crystal & symmetry & case & functional & remark & result & measured \\
\hline
CoNiGeSi & No. 25 & (110) slab, t_film = 8.9 Å & r²SCAN & - & E_vac − EF 4.84 eV & - \\
ordered Mg0.5Zn0.5O & No. 12 & neutral V_{Mg}, 48 atoms per supercell & PBEsol & - & avg. 1NN radial relaxation around the defect (+ outward, − inward) 0.155 Å; largest displacement of a host atom 0.192 Å & - \\
CsCl-type SiCo & - & Li_{Co}, 1 out of 16 & SevenNet-l3i5 (machine-learned potential) & - & substitution energy 0.33 eV & - \\
BaPtP & No. 198 & Te_{P}, 25% Te doping & r²SCAN & - & DOS within ~0.4 eV of EF 0.420 states/eV per atom & - \\
4H-stannic sulfide & No. 186 & - & HSE06@PBE & - & theoretical minimum direct band gap 2.210 eV & SnS2 (P-3m1): smallest direct gap 2.88 eV (optical measurement) \\
Cs4SnTe2S2 & No. 35 & - & PBE+D3(BJ) & doubtful: it includes the strain energy of another functional's geometry & ΔEf -0.94 eV/atom & - \\
YGa2 & P6/mmm & Cd substituting for Ga, 1 in 16 & r²SCAN & doubtful: it includes the strain energy of another functional's geometry & substitution energy 1.75 eV & - \\
ordered In0.5Ga0.5As0.5Sb0.5 & No. 160 & Si_{Ga}, 1 out of 7 & PBE & - & DOS within ~0.4 eV of EF 0.158 states/eV per atom & - \\
In3P2Sb & No. 119 & neutral V_{In} (next to 2 P and 2 Sb), 30 atoms per supercell, pure elements as reference & MACE-MPA-0 (machine-learned potential) & - & formation enthalpy 1.39 eV & - \\
indium monoarsenide (InAs) & No. 156 & neutral Li_{i}, 36 atoms per supercell & PBE & - & largest displacement of a host atom 0.084 Å & - \\
Cs2ScTlCl6 & No. 225 & - & LDA & - & volume 30.8 A^3/atom & - \\
PtAu & No. 187 & (11-20) slab, t_film = 12.5 Å & LDA & - & DOS within ~0.2 eV of EF 0.576 states/eV per atom & - \\
Mg3Sn2SiN6 & No. 157 & - & PET-OMat-S+D3(BJ) (machine-learned potential) & - & ΔEf -0.64 eV/atom & - \\
β-copper monochloride & - & (11-20) slab, t_film = 3.8 Å & PBE & - & electron affinity 3.28 eV & - \\
LaYAl2O6 & No. 155 & neutral Y_{La}, 40 atoms per supercell, pure elements as reference & PET-OMat-S (machine-learned potential) & - & formation enthalpy 0.01 eV & - \\
pyrite-type iridium(IV) oxide & - & (110) slab, t_film = 5.2 Å & r2SCAN+D3(BJ)-ATM & doubtful: the cells may differ in a second way, such as a distortion that only some of them made, so their differences needn't come from the stated change & E_vac − EF 5.57 eV & - \\
ScAlN2 & Pna21 & (010) surface, 6.8 Å film & PET-OMat-S (machine-learned potential) & - & surface energy 1.66 J m⁻² & - \\
PbSi5Ge6 & No. 156 & Bi_{Ge} (site 2 of 6), 1 out of 18 & AM05 & doubtful: it includes the strain energy of another functional's geometry & substitution energy 1.32 eV & - \\
MoCo2B4 & No. 71 & (001) slab, t_film = 6.2 Å & LDA & - & DOS within ~0.2 eV of EF 0.635 states/eV per atom & - \\
zinc-blende ZnSe & F-43m & (110) surface, 6.0 Å film & PBEsol & - & mean nearest-neighbor separation 2.396 Å; film thickness t from the outermost nuclear positions 4.295 Å; shortest interatomic distance 2.380 Å & - \\
ordered MoS0.5Se1.5 & No. 156 & neutral S_{Mo} (next to 3 S and 3 Se), 24 atoms per supercell & PBE+D3(BJ) & - & avg. 1NN radial relaxation around the defect (+ outward, − inward) 0.085 Å; largest displacement of a host atom 0.124 Å & - \\
HfTa2C3 & No. 10 & Si_{C} (site 2 of 4), 16.7% Si doping & PBEsol & - & DOS within ~0.4 eV of EF 0.303 states/eV per atom & - \\
Nb5V2 & No. 12 & - & PBEsol & - & compression modulus 182 GPa & - \\
IrCoSi2 & P21 & (100) surface, 9.1 Å film & vdW-DF & doubtful: it includes the strain energy of another functional's geometry & surface energy 1.92 J m⁻² & - \\